Pr2Pa2O7 (Fd-3m) was studied in hybrid DFT (HSE06) (remark: 4f levels left out), where its calculated electronic band gap equals 1.03 eV.
Sc3SeS3 (I4132) was studied in DFT (r2SCAN), where its calculated electronic band gap equals 0.00 eV.
Cu2CdSiSe4 (I-42m) was studied in hybrid DFT (HSE06), where its calculated electronic band gap equals 1.53 eV.
BaTiTeO6 (P-31c) was studied in hybrid DFT (HSE06), where its calculated electronic band gap equals 4.29 eV.
Within DFT (r2SCAN), KC3O4N3 (P21/m) is found to have a calculated electronic band gap of 3.17 eV.
Within hybrid DFT (HSE06), SmAlO3 (Pnma) (remark: 4f levels left out) is found to have a calculated electronic band gap of 6.37 eV.
Within hybrid DFT (HSE06), GeTa2O6 (Pnma) is found to have a calculated electronic band gap of 3.29 eV.
Within DFT (r2SCAN), Ca3Ga2P4 (C2/c) is found to have a calculated electronic band gap of 1.31 eV.
LaSbOSe2 (P21/m) was studied in hybrid DFT (HSE06), where its calculated electronic band gap equals 0.16 eV. When LaSbOSe2 (P4/nmm) is measured, the band gap is 1.0 eV (powder, diffuse reflectance).
InGa3Se4 (P3m1) was studied in hybrid DFT (HSE06), where its calculated electronic band gap equals 1.56 eV.
Mg3Te2Se (Cc) was studied in hybrid DFT (HSE06), where its calculated electronic band gap equals 3.15 eV.
AgZnGaS3 (Cm) was studied in DD-RSH-CAM with spin-orbit coupling, where its calculated electronic band gap equals 2.49 eV.
Within hybrid DFT (HSE06), zinc indium sulfide (P63mc) is found to have a calculated electronic band gap of 1.08 eV. As measured, it has a band gap of 2.29 eV (hexagonal layered, powder, UV-Vis diffuse reflectance).
Within DFT (r2SCAN), Ta2RhAl3 (P63/mmc) is found to have a calculated electronic band gap of 0.00 eV.
NiSnS (P213) was studied in hybrid DFT (HSE06), where its calculated electronic band gap equals 0.13 eV.
La24Al7TiO48 (Cm) was studied in hybrid DFT (HSE06), where its calculated electronic band gap equals 1.99 eV.
Si23CSe48 (C2) was studied in hybrid DFT (HSE06), where its calculated electronic band gap equals 2.31 eV.
layered perovskite Na2La2Ti3O10 was studied in DFT (r2SCAN), where its calculated electronic band gap equals 2.59 eV. Measurements on it find a band gap of 3.5 eV (powder).
Na3VO3S (R3c) was studied in hybrid DFT (HSE06), where its calculated electronic band gap equals 4.37 eV.
Within DFT (r2SCAN), InAlN2 (Pna21) is found to have a calculated electronic band gap of 2.04 eV. In the lab, Al0.5In0.5N (alloy, wurtzite, P63mc) shows an optical gap of 2.56 eV (film, sputtered on sapphire, degenerate n-type 10^20-10^21 cm-3, Burstein-Moss shifted).
MgZn4Te5 (I-4) was studied in hybrid DFT (HSE06), where its calculated electronic band gap equals 2.36 eV.
Within hybrid DFT (HSE06), tetragonal chalcocite (copper(I) sulfide) is found to have a calculated electronic band gap of 1.74 eV. Measurements on Cu2S (chalcocite, P21/c) find a band gap of 1.2 eV (direct).
BiAl(BO3)2 (R-3) was studied in r2SCAN+rVV10, where its calculated electronic band gap equals 4.78 eV.
Within G0W0 with spin-orbit coupling, Sr3Se2O9 (P63/mmc) is found to have a calculated electronic band gap of 4.87 eV.
Within hybrid DFT (HSE06), ZrTaO4 (P21/c) is found to have a calculated electronic band gap of 0.76 eV.
Within hybrid DFT (HSE06), Mg3Si4O10(O2) (Cc) is found to have a calculated electronic band gap of 5.52 eV.
Within HSE06 with spin-orbit coupling, Ca3SiO (Pnma) is found to have a calculated electronic band gap of 0.60 eV. Measurements on it find a band gap of 0.87 eV (powder, diffuse reflectance).
CdIn2GeP4 (I-42m) was studied in HSE06+D3, where its calculated electronic band gap equals 1.77 eV.
Bi17Sc6InO36 (P1) was studied in r2SCANh, where its calculated electronic band gap equals 3.45 eV.
Ca23Ge4AsO32 (P1) was studied in hybrid DFT (HSE06), where its calculated electronic band gap equals 1.58 eV.
Within DD-r2SCANH with spin-orbit coupling, InGa2N3 (Cmc21) is found to have a calculated electronic band gap of 2.46 eV.
Within DFT (r2SCAN), LiAgAl2Se4 (I-4) is found to have a calculated electronic band gap of 2.61 eV.